DFT results

GePt2Si (#51) by LDA => near-Fermi-level density of states (DOS, window half-width ≈ 0.4 eV) 0.206 states/eV per atom
WMoGe2Si2 (C2/m) by r2SCAN => near-Fermi-level density of states (DOS, window half-width ≈ 0.2 eV) 0.109 states/eV per atom
AuLiSn (#194) by PBE => unit-cell parameter a 4.743 Å, c-axis length 6.144 Å; vs lab value: a = 4.671, c = 6.037 Å (X-ray diffraction)
Fe6NiPt (#225), Fe_Pt^{0} center, 32-atom cell, from the pure elements by PBE => formation energy E_f 0.9 eV
In2TeSe (R3m), sheet, 3 layers by PBE+D3(BJ) (remark: doubtful) => conduction band minimum below the vacuum level 4.3 eV
Cs2AgAlCl6 (Fm-3m), Ge substituting for Al, 1 in 4 by r2SCAN+D3(BJ)-ATM (remark: doubtful: the moment doesn't fit the electron count, so bands are partly filled on this k-mesh) => total spin magnetic moment of the cell 0.750 Bohr magnetons, largest single-site spin moment (m_max) 0.142 Bohr magnetons
Bi2OS2, ultrathin sheet by WC => conduction band minimum below the vacuum level 4.2 eV
diantimony tritelluride (010) surface (#71), 6.3 Å film by PBEsol => calculated band gap 0.0 eV; vs lab value: bulk Sb2Te3 (tetradymite, R-3m): band gap = 0.3 eV (298 K)
MoO8V2, ultrathin sheet by r2SCAN => me* 0.99 m_e
trinickel disulphide, (10-11)-cut slab, about 12 Å thick, with Ga for the outermost Ni by AM05 => WF 4.1 eV
zinc-blende aluminum monophosphide (#216), Vac_P^{0} center, 32-atom cell, P-rich by PBE => formation energy E_f 4.4 eV
ZrNbCN (P4/mmm), (110) surface, 9.1 Å film by rSCAN (remark: doubtful: it includes the strain energy of another functional's geometry) => surface energy 1.4 J/m2